{"compound": "AlGa2N3", "space_group": "Imm2, no. 44", "system": "biaxially strained by +2% in the (001) plane", "method": "r2SCAN", "V/N [Å³ per atom]": 11.3}
{"compound": "ZrAgAl", "space_group": "P-6m2", "method": "r2SCAN", "E_f [eV/atom]": -0.33}
{"compound": "beta′-AlNi2Ti", "method": "LDA", "V/N [Å³ per atom]": 12.0}
{"compound": "1T-cobalt ditelluride", "method": "r²SCAN+SOC", "calculated bandgap energy [eV]": 0.00, "experiment": "CoTe2 (Pnnm): band gap 0 eV (a metal, no gap)"}
{"compound": "LiIr", "space_group": "P-6m2", "method": "PBEsol", "E_f [eV/atom]": -0.18}
{"compound": "CoAu2In2", "space_group": "P3m1", "method": "PET-OMat-S (machine-learned potential)", "elastic modulus C44 [GPa]": 32.90, "Voigt-Reuss-Hill Poisson ratio ν_VRH": 0.381, "polycrystalline P-wave velocity [km s⁻¹]": 3.152, "aggregate shear-wave velocity V_S [km s⁻¹]": 1.384, "θ_D from the mean sound velocity [K]": 172.4}
{"compound": "Na2GeTeO6", "space_group": "R-3, no. 148", "system": "at the lattice parameters of Na2TiTeO6", "method": "PBEsol", "lowest zone-center optical phonon frequency (negative if imaginary) [cm-1]": 84.96}
{"compound": "rock-salt cadmium(II) oxide", "method": "PET-OMAD-S (machine-learned potential)", "energy difference ΔE with respect to the zincblende phase [meV/atom]": -72.49}
{"compound": "Zn3AuLa", "space_group": "I4mm, no. 107", "system": "at the lattice parameters of SrAuZn3", "method": "r2SCAN", "average nearest-neighbor distance [Å]": 2.718, "mean bond length between the La site and its 16 nearest neighbours [Å]": 3.414}
{"compound": "Sn2Bi2Te5", "space_group": "P-3m1", "method": "rVV10", "elastic modulus C13 [GPa]": 25.69, "elastic modulus C33 [GPa]": 47.39, "elastic modulus C44 [GPa]": 30.38, "Voigt-Reuss-Hill Poisson ratio ν_VRH": 0.248}
{"compound": "ordered Mg0.2Hg0.8S", "space_group": "I-4m2, no. 119", "method": "r2SCAN", "remark": "without LO-TO splitting", "ω_max(Γ) [cm-1]": 344}
{"compound": "Ga2InBSb4", "space_group": "Pm, no. 6", "system": "biaxially strained by +3% in the (001) plane", "method": "MACE-MPA-0 (machine-learned potential)", "V/N [Å³ per atom]": 29.5}
{"compound": "MnPtNi4", "space_group": "Cmmm", "method": "r2SCAN", "DOS within ~0.2 eV of E_F [states/eV per atom]": 0.718, "spin polarization P close to the Fermi level [%]": -49.72, "largest local spin magnetic moment μ_spin [μB]": 3.798}
{"compound": "TlWOBr4", "space_group": "C2/m, no. 12", "system": "biaxially strained by +1.6% in the (100) plane", "method": "rVV10", "remark": "without LO-TO splitting", "ω_max(Γ) [cm-1]": 386}
{"compound": "Cu3PtGa4", "space_group": "P4/mmm", "system": "on the lattice of Ir3PtGa4", "method": "HISS+SOC", "DOS within ~0.2 eV of E_F [states/eV per atom]": 0.242}
{"compound": "MoW2Ta2", "space_group": "I4mm, no. 107", "method": "r²SCAN+rVV10", "E_f [eV/atom]": -0.13}
{"compound": "GaAlNP", "space_group": "Pmc21", "method": "HSE06", "calculated minimum direct band gap [eV]": 1.222}
{"compound": "MgK2GeS4", "space_group": "I-42m, no. 121", "method": "MACE-MPA-0 (machine-learned potential)", "remark": "without LO-TO splitting", "ω_max(Γ) [cm-1]": 367}
{"compound": "InAl3Sb2P2", "space_group": "P3m1", "method": "HSE06", "electron effective mass [m_0]": 0.15}
{"compound": "Mn2ZrB4", "space_group": "Imm2, no. 44", "method": "MACE-MPA-0 (machine-learned potential)", "remark": "doubtful: it relaxed to a cell whose proportions differ from the given one's by over 8%", "Hill shear modulus [GPa]": 141.2, "E_VRH [GPa]": 353.2, "maximum phonon frequency at Γ (simulation cell) [cm-1]": 962.2, "enthalpy of mixing ΔH_mix from the Immm end members Zr3B4 and Mn3B4 [meV/atom]": 91.34, "Voigt-Reuss-Hill Poisson ratio ν_VRH": 0.250, "polycrystalline P-wave velocity [km s⁻¹]": 8.190}
{"compound": "NiFe3Ti8", "space_group": "P422, no. 89", "method": "HSEsol", "calculated bandgap energy [eV]": 0.00}
{"compound": "AgAu", "space_group": "Fd-3m, no. 227", "method": "PET-OMAD-S (machine-learned potential)", "V/N [Å³ per atom]": 16.7}
{"compound": "InCu2AgS4", "space_group": "I-42m, no. 121", "method": "PET-OMat-S (machine-learned potential)", "elastic modulus C44 [GPa]": 22.68, "Voigt-Reuss-Hill Poisson ratio ν_VRH": 0.395}
{"compound": "Rh2O3(II)-type indium(III) oxide", "system": "biaxially strained by -3% in the (010) plane", "method": "HSE06", "calculated minimum direct band gap [eV]": 2.665, "strain energy [meV/atom]": 22.63, "mean in-plane stress (negative in compression) [GPa]": -10.22, "experiment": "unstrained In2O3 (Ia-3): optical gap 3.7 eV"}
{"compound": "Co3Pt2", "space_group": "R-3m, no. 166", "method": "LDA (VWN)", "net magnetic moment μ [μB/atom]": 1.16}
{"compound": "Ir3In2Al", "space_group": "P4/mmm", "method": "PBEsol", "E_f [eV/atom]": -0.34}
{"compound": "ordered In0.5Al0.5P", "space_group": "P-4m2, no. 115", "system": "biaxially strained by +1.5% in the (100) plane", "method": "r²SCANh", "calculated minimum direct band gap [eV]": 2.141, "experiment": "In0.5Al0.5P (alloy, F-43m): smallest direct gap 2.69 eV (film, 5 K)"}
{"compound": "Ni4Fe3Ge", "space_group": "P4/mmm, no. 123", "system": "at 8 gigapascals", "method": "TASK", "net magnetic moment μ [μB/atom]": 1.38}
{"compound": "ordered AlAs0.2Sb0.8", "space_group": "R3m, no. 160", "system": "at 0.5 gigapascals", "method": "HSE06", "calculated bandgap energy [eV]": 1.09}
{"compound": "RaIn2Br6", "space_group": "R3", "method": "r²SCAN+D3(BJ)", "electron effective mass [m_0]": 1.07}
{"compound": "TlPdPt", "space_group": "C2/m, no. 12", "method": "PBEsol", "remark": "without LO-TO splitting", "ω_max(Γ) [cm-1]": 171}
{"compound": "yttria", "space_group": "Pbcn, no. 60", "system": "at 15 gigapascals", "method": "r2SCAN", "remark": "without LO-TO splitting", "ω_max(Γ) [cm-1]": 635, "experiment": "Y2O3 (Ia-3) at ambient pressure: highest zone-centre phonon 592 cm⁻¹ (powder, Raman)"}